Computed values

Compound; Symmetry; System; Functional; Remark; Volume per atom [Å³ per atom]; observed
KAlSeS; No. 2; P-1 site ordering, fraction of unlike pairs = 71%; PET-OMAD-S (machine-learned potential); -; 28; -
Ti2CoNiGe2; Pmc21; -; HSE; -; 14; -
TaVSi3C5; No. 8; -; SevenNet-l3i5 (machine-learned potential); -; 11; -
Fe4Se5; No. 63; -; GGA-PBEsol; not the ground state; 15; -
Ca2CuGe2; No. 12; uniaxial [100] strain of -0.5%; r²SCAN; -; 21; -
Fe2Al3; No. 139; -; r²SCAN; -; 12; -
AuCu5P; No. 123; -; GGA-PBEsol; -; 13; -
Co5Al2In; No. 65; -; PET-OMat-S (machine-learned potential); -; 12; -
Pt8GaGe2; Immm; -; GGA-PBEsol; -; 15; -
Au2Te2Se; C2/m; -; r²SCAN; doubtful: the cells may differ in a second way, such as a distortion that only some of them made, so their differences needn't come from the stated change; 24; -
tantalum arsenide (TaAs); No. 109; -; r2SCAN+D3(BJ)-ATM; -; 17; -
Ca3La3As2PS3; No. 8; -; HSE; -; 27; -
C5FeO5; No. 15; -; HSE06+D3; -; 16; volume = 16.01 Å³/atom (diffraction)
CoNiCu3; No. 8; -; EAM (force field); -; 12; -
Ti3VO8; No. 71; -; SevenNet-0 (machine-learned potential); -; 11; -
WCo2; No. 12; pressure: 6 GPa; HSE; -; 11; -
CoMn; No. 164; -; GGA-PBEsol; -; 11; -
Cs2CaZn2S4; No. 12; uniaxial [010] strain of +1%; GGA-PBEsol; -; 26; -
Mn3Sn; No. 225; uniaxial [001] strain of -1.5%; HSE; "not the ground state; doubtful"; 18; unstrained Mn3Sn (P63/mmc): volume = 15.77 Å³/atom (diffraction)
CO2; Pbcn; at 4.5 GPa; LDA; -; 11; CO2 (Pa-3) at ambient pressure: volume = 14.82 Å³/atom (150 K, diffraction)
SnGeSe4; No. 112; -; r²SCAN; -; 29; -
barium hexafluoronickelate(IV) (BaNiF6); No. 166; ε_biax = +3% in the (0001) plane; GGA-PBEsol; -; 14; -
CV2; No. 164; uniaxial [0001] strain of +1.2%; HSE; -; 11; unstrained CV2 (Pbcn): volume = 10.99 Å³/atom (diffraction)
SrInSn4; Immm; -; SCAN+rVV10; -; 29; -